DFT results

Lu2O3 [R-3c], (10-11) surface, 9.2 Å film | HSE06 hybrid DFT | calculated band gap 4.10 eV [observed: bulk Lu2O3 (Ia-3): band gap = 5.5 eV]
WS3 [P6/mmm] | vdW-DF2 | calculated band gap 0.00 eV
Cu3Sn (111) [Pm-3m], 4.4 Å film | HSE06 hybrid DFT | calculated band gap 0.00 eV [observed: bulk Cu3Sn (Cmcm): band gap = 0 eV (metallic, no gap)]
SbTeCl [P3m1], ultrathin sheet, 3 layers | TASK | calculated band gap 0.00 eV
MgScAu2 [Fm-3m], (110) surface, 7.0 Å film | HSE12s | calculated band gap 0.00 eV
Cs2PdS2 (100) [Cmc2_1], 3.7 Å film | HSE06 hybrid DFT | calculated band gap 1.69 eV
La5Ag4 (010) [C2/m], 6.0 Å film | HSE06 hybrid DFT | calculated band gap 0.00 eV
Ir3Rh3TiAl [Fmmm] | LAK | calculated band gap 0.00 eV
InAlSe2 [C2/m] | HSE06 hybrid DFT | calculated band gap 0.00 eV
TiNb2C [P63/mmc], (10-10) surface, 13.3 Å film | HSE06 hybrid DFT | calculated band gap 0.00 eV
MgHgS2 (11-20) [R-3m], 5.9 Å film | HSE06 hybrid DFT | calculated band gap 2.85 eV
HfZrTi2N4 (110) [P4mm], 4.4 Å film | HSE06 hybrid DFT | calculated band gap 0.00 eV
TlLaCu2Cl6 [R-3] | HSE06 hybrid DFT | calculated band gap 4.40 eV
Hf4C2SiGe (11-20) [P-6m2], 4.9 Å film | HSE06 hybrid DFT | calculated band gap 0.00 eV
LiLuSTe [P3m1], (11-20) surface, 12.2 Å film | r²SCAN+D3(BJ)+SOC | calculated band gap 2.21 eV
Fe2Ir3Zn (110) [P4/mmm], 5.7 Å film | DFT-LDA | calculated band gap 0.00 eV
CsRb3Mg4P4 [I4mm] | HSE12 | calculated band gap 2.49 eV
Ga5P3As2 (010) [Cm], 3.9 Å film | r2SCAN meta-GGA | calculated band gap 2.06 eV [observed: bulk GaAs0.4P0.6 (alloy, F-43m): band gap = 2.1 eV (300 K)]
HfZrTi2S8 [C2/m], sheet, 2 layers | DFT-LDA | calculated band gap 0.27 eV
TaMoO4 (100) [Cmmm], 6.9 Å film | HISS | calculated band gap 0.00 eV
Ti4InSbN2 [P-6m2] | r²SCAN+D3(BJ)-ATM | calculated band gap 0.00 eV
MgBeGe2P4 [I-4] | HSE06 hybrid DFT | calculated band gap 1.95 eV
Sr2AsCl (11-20) [R-3m], 11.1 Å film | DFT (PBEsol) | calculated band gap 0.75 eV
CoAlCl6 [C2] | HSE06 hybrid DFT | calculated band gap 3.40 eV